Within r2SCAN meta-GGA, PdAg₂Cu₃Sn₂ (Pm) is found to have a volume of 16.1 Å³ per atom. Within DFT (PBE), CoNiAl (I4mm) (+1.5% uniaxial strain along [110]) is found to have a volume of 11.7 Å³ per atom. Cd4Zn2S5Te (P3m1) (at 1 GPa) was studied in r2SCAN+D3(BJ), where its volume equals 24.1 Å³ per atom. TiGeC2 (P63mc) (at 6 GPa) was studied in DFT (PBE), where its volume equals 12.4 Å³ per atom. Fe2NiSi (F-43m) (at 5 GPa) was studied in PET-OMat-S (machine-learned potential), where its volume equals 10.9 Å³ per atom. Sr₂NdIn (Fm-3m) was studied in DFT (PBE), where its volume equals 37.9 Å³ per atom. ordered Ta₀.₂₅Nb₀.₇₅P (C2) (-1.5% biaxial strain in the (010) plane) was studied in PET-OMAD-S (machine-learned potential), where its volume equals 15.3 Å³ per atom. Within PET-OMat-S (machine-learned potential), SrSnO₃ (Imma) (+2.4% uniaxial strain along [100]) is found to have a volume of 14.0 Å³ per atom. When unstrained SrSnO3 (Pnma) is measured, the volume is 13.07 Å³/atom (diffraction). Within DFT (PBEsol), Au₂PdSn (Fm-3m) is found to have a volume of 17.5 Å³ per atom. Within DFT (PBE), Cs2RbInF6 (Fm-3m) is found to have a volume of 22.5 Å³ per atom. rock-salt YN (Fm-3m) was studied in DFT (PBE), where its volume equals 14.8 Å³ per atom. As measured, it has a volume of 14.50 Å³/atom (diffraction). ZrS₂ (P-3m1) was studied in CHGNet 0.3.0+D3(BJ) (machine-learned potential), where its volume equals 22.8 Å³ per atom. YScSi2O7 (C2/m) was studied in DFT (PBE), where its volume equals 12.5 Å³ per atom. Within PET-OMAD-S (machine-learned potential), WMo₂C₃ (P-6m2) (at 6 GPa) is found to have a volume of 10.0 Å³ per atom. beta-LiAl (Fd-3m) was studied in DFT (PBEsol), where its volume equals 15.9 Å³ per atom. Within SevenNet-l3i5 (machine-learned potential), tetragonal rutile SnO₂ (-1% biaxial strain in the (001) plane) is found to have a volume of 12.5 Å³ per atom. When unstrained SnO2 (P42/mnm) is measured, the volume is 11.92 Å³/atom (diffraction).